Calculated properties

Q: What does r2SCAN meta-GGA give for Ca2Ni3PdGe2P2 in C2?
A: The volume is 15.9 Å³ per atom.

Q: What does HSE06 hybrid DFT give for LuAgP2 in P4/nmm?
A: The volume is 18.0 Å³ per atom.

Q: What does OFR2 give for Ag2S in Cmcm?
A: The volume is 19.6 Å³ per atom.
In the lab, Ag2S (P21/c) shows a volume of 18.93 Å³/atom (diffraction).

Q: What does PET-MAD-S 1.6 (machine-learned potential) give for Li2RaGeSe4 in I-42m (-1.6% [100] uniaxial strain)?
A: The volume is 27.3 Å³ per atom.

Q: What does r2SCAN meta-GGA give for FeAl12 in Im-3?
A: The volume is 15.6 Å³ per atom.

Q: What does DFT (PBEsol) give for K2NiF4-type Ca2GeO4 (+1.5% [110] uniaxial strain)?
A: The volume is 11.7 Å³ per atom.
Experimentally, unstrained Ca2GeO4 (Pnma) has a volume of 14.46 Å³/atom (295 K, diffraction).

Task: estimate the HSE06 hybrid DFT result for Zr6Ge2N in P-31m (biaxially strained by +2% in the (11-20) plane).
Answer: volume 20.7 Å³ per atom

Task: estimate the CHGNet 0.3.0 (machine-learned potential) result for Sc2Ti6N in Fm-3m (-3% uniaxial strain along [001]).
Answer: volume 17.0 Å³ per atom

Task: estimate the r2SCAN meta-GGA result for Pt3Fe3Cu2 in Cmmm.
Answer: volume 13.4 Å³ per atom

Task: estimate the r2SCAN+D3(BJ) result for W2VSe6 in Cm.
Answer: volume 20.2 Å³ per atom

Q: What does DFT (PBEsol) give for Cs2ScCl5 in P4/mmm?
A: The volume is 34.1 Å³ per atom.

Q: What does DFT (PBEsol) give for LaY5Bi6 in C2/m?
A: The volume is 31.1 Å³ per atom.

Task: estimate the r2SCAN+rVV10 result for rutile NiO2.
Answer: volume 8.6 Å³ per atom

Q: What does r2SCAN meta-GGA give for MgIrLi2 in F-43m?
A: The volume is 14.7 Å³ per atom.

Task: estimate the rVV10 result for CrRhTe in Cmcm (at 4 gigapascals).
Answer: volume 19.3 Å³ per atom

Task: estimate the r2SCAN meta-GGA result for Y2NP in P4/nmm (at 2 gigapascals).
Answer: volume 19.8 Å³ per atom

Task: estimate the SevenNet-0 (machine-learned potential) result for Ag2CuAu9 in C2/m (biaxially strained by +1.5% in the (100) plane).
Answer: volume 17.8 Å³ per atom

Task: estimate the SevenNet-l3i5 (machine-learned potential) result for NbRh2 in P63/mmc.
Answer: volume 15.8 Å³ per atom

Q: What does rVV10 give for Cs2PdHg2Cl8 in C2/m?
A: The volume is 29.2 Å³ per atom.

Task: estimate the r2SCAN meta-GGA result for SnSb2O6 in C2/c (biaxially strained by -0.8% in the (001) plane).
Answer: volume 12.6 Å³ per atom

Task: estimate the HSE06 hybrid DFT result for Ag2HgSiSeTe3 in Cm.
Answer: volume 30.3 Å³ per atom

Q: What does r2SCAN meta-GGA give for orthorhombic Mo2C (biaxially strained by +0.5% in the (100) plane)?
A: The volume is 12.5 Å³ per atom.

Task: estimate the r2SCAN meta-GGA result for WMo15 in Pm-3m.
Answer: volume 15.6 Å³ per atom

Q: What does PBEsol+U give for Mg2GdAg in I4/mmm?
A: The volume is 21.4 Å³ per atom.